First-principles data

Compound & Symmetry & Case & Method & Result & experiment \\
\hline
WTiO5 & #31 & - & PBE & lattice constant a 3.802 Å; unit-cell parameter b 3.940 Å; cell length c 12.65 Å; density 5.462 g/cc; average nearest-neighbor distance ⟨dNN⟩ 1.807 Å; minimum interatomic distance 1.687 Å & - \\
WNb2CN2 & #156 & - & PBEsol & lattice constant a 2.924 Å; cell length c 8.566 Å & - \\
hafnium trialuminide & #12 & Al-site Zn (site 1 of 3), 1-in-24 replacement & PBEsol & lattice constant a 5.607 Å; unit-cell parameter b 5.609 Å; cell length c 8.963 Å; avg. dopant–NN distance (12 neighbors) 2.866 Å; relative change in volume per atom -0.263 % & - \\
NaCl & R-3m & - & PBEsol & lattice constant a 3.956 Å; cell length c 9.687 Å; density 2.217 g/cc; average nearest-neighbor distance ⟨dNN⟩ 2.797 Å; average distance from Cl to its 6 nearest neighbors 2.797 Å & NaCl (halite, Fm-3m): density = 2.16 g/cm³ (298 K) \\
MoW2Si6 & #21 & Si-site Ga (next to 3 Mo, 5 Si and 2 W), 1-in-24 replacement & PBEsol & lattice constant a 4.599 Å; unit-cell parameter b 7.972 Å; cell length c 6.577 Å; avg. dopant–NN distance (10 neighbors) 2.641 Å; relative change in volume per atom 0.502 % & - \\
mullite-type Al4Bi2O9 & - & - & PBEsol & lattice constant a 7.692 Å; unit-cell parameter b 8.153 Å; cell length c 5.708 Å & a = 7.722, b = 8.112, c = 5.703 Å (diffraction, on the paper's own axes) \\
alpha-quartz silica & #154 & - & PBEsol & lattice constant a 4.951 Å; cell length c 5.452 Å & a = 4.916, c = 5.405 Å (quartz) \\
AlIr2Ti & #123 & - & r2SCAN & lattice constant a 4.103 Å; cell length c 3.393 Å & - \\
Sn4S5Se3 & P3m1 & Bi substituting for Sn (site 4 of 4), 8.33% Bi & PBE+D3(BJ) & lattice constant a 3.738 Å; cell length c 23.57 Å; avg. dopant–NN distance (6 neighbors) 2.829 Å; relative change in volume per atom 0.588 % & - \\
Sn4Ge2SeTe5 & P3m1 & Ag substituting for Sn (site 1 of 4), 1 in 12 & PBE & lattice constant a 4.348 Å; cell length c 21.90 Å; avg. dopant–NN distance (6 neighbors) 3.119 Å; relative change in volume per atom -2.432 % & - \\
sodium lutetium sulfide & #166 & - & PBE & lattice constant a 3.906 Å; cell length c 20.02 Å & a = 3.887, c = 19.706 Å (diffraction) \\
GeSi2O6 & #5 & Si-site B, 1-in-8 replacement & PBE & lattice constant a 8.757 Å; unit-cell parameter b 4.924 Å; cell length c 5.506 Å; avg. dopant–NN distance (4 neighbors) 1.476 Å; relative change in volume per atom -3.378 % & - \\
ordered Ge0.25Si0.75 & #156 & Si-site P (next to 1 Ge and 3 Si), 1-in-27 replacement & r2SCAN & lattice constant a 3.874 Å; cell length c 6.347 Å; avg. dopant–NN distance (4 neighbors) 2.377 Å; relative change in volume per atom -0.482 % & - \\
ordered W0.5Mo0.5SSe & #156 & Se-site P (next to 3 W), 1-in-8 replacement & PBE+D3(BJ) & lattice constant a 3.219 Å; cell length c 12.23 Å; avg. dopant–NN distance (3 neighbors) 2.427 Å; relative change in volume per atom -1.428 % & - \\
B2 ScMg & #221 & Mg-site Pb, 1-in-16 replacement & r2SCAN & lattice constant a 3.594 Å; avg. dopant–NN distance (8 neighbors) 3.138 Å; relative change in volume per atom -0.336 % & - \\
Co2HfSi2 & I4/mmm & Fe substituting for Co, 10% Fe & PBEsol & lattice constant a 3.700 Å; cell length c 9.484 Å; avg. dopant–NN distance (4 neighbors) 2.207 Å; relative change in volume per atom 0.205 % & - \\